Computed values

With PET-OMAD-S (machine-learned potential), we obtain for Hf2ZrN2 (space group R-3m) (+1.2% biaxial strain in the (10-10) plane) a V/N of 14.0 Å³/atom.

With PBE, we obtain for PbSi4C5 (space group No. 156) a ρ of 5.277 g cm⁻³, an average nearest-neighbor distance of 1.915 Å, a lattice constant a of 3.215 Å, a length of lattice vector c of 13.35 Å and an average distance from the Pb site to its 4 nearest neighbors of 2.188 Å.

Calculations on TiCo2Al (space group No. 123) with r2SCAN yield a net magnetic moment μ of 0.29 Bohr magnetons per atom. As measured, TiCo2Al (L2_1, Fm-3m) has a saturation moment per atom of 0.177 μB.

With CHGNet 0.3.0+D3(BJ) (machine-learned potential), we obtain for a sheet of AlSe (+1.5% uniaxial strain along a shortest lattice vector, other dimensions held) an elastic strain energy of 1.018 meV per atom and a uniaxial membrane stress (negative in compression) of 0.525 N/m.

Calculations on an isolated sheet of CuZn2I6 (in the CuNi2I6 lattice) with PBE (remark: doubtful) yield a net magnetic moment μ of 0.07 Bohr magnetons per atom.

Calculations on In3Ga3N4As2 (space group No. 156) with PET-MAD-S 1.6 (machine-learned potential) (remark: without LO-TO splitting) yield a highest phonon wavenumber at q = 0 (without LO–TO splitting) of 576 cm-1.

Calculations on hafnium(IV) silicate (space group No. 113) (external pressure of 10 GPa) with GLLB-SC yield a calculated E_gap of 6.11 eV. Measurements on HfSiO4 (amorphous) at ambient pressure find a band gap of 6.0 eV.

With PW91, we obtain for wurtzite gallium mononitride a V/N of 11.9 Å³/atom. As measured, it has a volume of 11.52 Å³/atom (diffraction).

Calculations on Au2CuSn3 (space group P-3m1) (-1% uniaxial strain along [1-100]) with PBEsol yield a V/N of 21.0 Å³/atom.

With PBEsol, we obtain for ZrTa2B3 (space group No. 164) a mean density of states in a window of roughly ±0.2 eV centred on EF of 0.263 states/eV per atom.

Calculations on Hg2BiBr (space group No. 156) with TPSS yield a mean density of states in a window of roughly ±0.2 eV centred on EF of 0.395 states/eV per atom and an average Fermi velocity of 6.283 10⁵ m/s.

Calculations on CoNiO2 (space group R-3m) (-1.2% biaxial strain in the (0001) plane) with PBE yield a mean density of states in a window of roughly ±0.2 eV centred on EF of 0.619 states/eV per atom, an average Fermi velocity of 1.370 10⁵ m/s, a DOS spin polarization near EF of -99.90 %, a largest on-site spin moment of 2.367 μ_B, an elastic strain energy of 1.597 meV per atom and an average in-plane stress (tensile positive) of -2.464 GPa.

With r²SCAN+D3(BJ)-ATM, we obtain for cubic thorium(IV) oxide (biaxial ε∥ = +2%, (001) plane) a V/N of 15.0 Å³/atom. When unstrained ThO2 (Fm-3m) is measured, the volume is 14.57 Å³/atom (diffraction).

Calculations on TiSSe (space group No. 160) (in the MoSSe lattice) with r²SCAN+rVV10 (remark: doubtful: the gap is so narrow that the bands may be crossed or inverted) yield a calculated minimum direct energy gap of 0.473 eV.

Calculations on Ti2Pt2SiGe (space group No. 115) (biaxial ε∥ = -0.8%, (001) plane) with optB88-vdW yield a calculated E_gap of 0.94 eV.

Calculations on W2Se3Te (space group No. 156) (biaxial ε∥ = +1%, (0001) plane) with rev-vdW-DF2 yield a V/N of 22.1 Å³/atom.

Calculations on Rb2CuSbCl6 (space group No. 164) (external pressure of 6 GPa) with HSE06+D3(BJ) yield a calculated E_gap of 3.20 eV.

With PBE, we obtain for InAlPSb (space group No. 25) a lattice constant a of 4.243 Å, a b-axis length of 4.313 Å, a length of lattice vector c of 6.079 Å, a ρ of 4.396 g cm⁻³, an average nearest-neighbor distance of 2.547 Å and a shortest center-to-vertex distance in the Sb coordination polyhedron of 2.655 Å.

With MACE-MPA-0 (machine-learned potential), we obtain for TaTiO4 (space group No. 65) (biaxial ε∥ = +0.75%, (100) plane) an elastic strain energy of 1.516 meV per atom and an average in-plane stress (tensile positive) of 2.756 GPa.

Calculations on TaWMoP3 (space group No. 156) (under uniaxial strain of +3% in the [0001] direction) with PET-MAD-S 1.6 (machine-learned potential) yield an elastic strain energy of 13.95 meV per atom and a σ_uniaxial (tensile > 0) of 10.32 GPa.

With LDA, we obtain for L10 MnGa (space group No. 123) a lowest Γ-point phonon frequency excluding acoustic modes (imaginary reported as negative) of 197.6 cm-1.

Calculations on ScAlN2 (space group No. 187) (+4.5% shear deformation between [1-100] and [0001]) with B3LYP yield a calculated minimum direct energy gap of 3.583 eV.

With PBEsol, we obtain for Ga2AsBi (space group No. 115) a ρ of 6.483 g cm⁻³, an average nearest-neighbor distance of 2.563 Å, a lattice constant a of 4.242 Å, a length of lattice vector c of 6.027 Å and a minimum distance from Bi to any other atom of 2.687 Å.

With PBEsol, we obtain for Al2Ru (space group P-3m1) (on the lattice of Al2Cu) a lowest Γ-point phonon frequency excluding acoustic modes (imaginary reported as negative) of 179.9 cm-1.

With PBE, we obtain for an isolated sheet of MoSTe (biaxial strain ε∥ = +2%) an elastic strain energy of 9.578 meV per atom and an average in-plane stress (tensile positive) of 2.372 N/m.

Calculations on Hf3Zr2N5 (space group No. 166) (under uniaxial strain of -1% in the [1-100] direction) with r2SCAN yield a calculated E_gap of 0.00 eV.

With PBE+U, we obtain for anatase TiO2 (space group I41/amd) (remark: doubtful: it includes the strain energy of another functional's geometry) a relative energy vs. the Pnma polymorph of -86.40 meV per atom.

Calculations on niobium(III) nitride (space group No. 225) (in the HfN lattice) with PBE yield a mean density of states in a window of roughly ±0.2 eV centred on EF of 0.564 states/eV per atom, an average Fermi velocity of 7.477 10⁵ m/s, a Voigt–Reuss–Hill shear modulus of 96.62 GPa, a Hill-averaged Young's modulus of 252.2 GPa, an elastic tensor component C11 of 430.1 GPa and an elastic tensor component C12 of 108.3 GPa. Measurements on unstrained NbN (Fm-3m) find a shear modulus of 165 GPa (Voigt average of elastic constants measured by neutron scattering), a C11 of 608 GPa (295 K, neutron scattering) and a C12 of 134 GPa (295 K, neutron scattering). Measurements on unstrained NbN (cubic, Fm-3m) find a Young's modulus of 360 GPa (298 K).

Calculations on Ba2YInSe5 (space group Cmc21) (+1% biaxial strain in the (001) plane) with GLLB-SC yield a calculated E_gap of 2.33 eV. When unstrained Ba2YInSe5 (Cmc21) is measured, the band gap is 2.31 eV (powder, diffuse reflectance).

With PBEsol, we obtain for magnesium metasilicate ilmenite an ε(0) of 9.4. In experiments on MgSiO3 (phase not stated), the static permittivity is 6 (ceramic, at 1 MHz).

With PBEsol, we obtain for HfZr2N3 (space group No. 63) (biaxial ε∥ = -3%, (001) plane) a distance from N to its farthest first-shell neighbor of 2.296 Å and a strain perpendicular to the (001) plane of 1.252 %.

Calculations on TaPdSi4 (space group No. 22) (external pressure of 20 GPa) with r²SCAN+rVV10 yield a mean density of states in a window of roughly ±0.2 eV centred on EF of 0.537 states/eV per atom.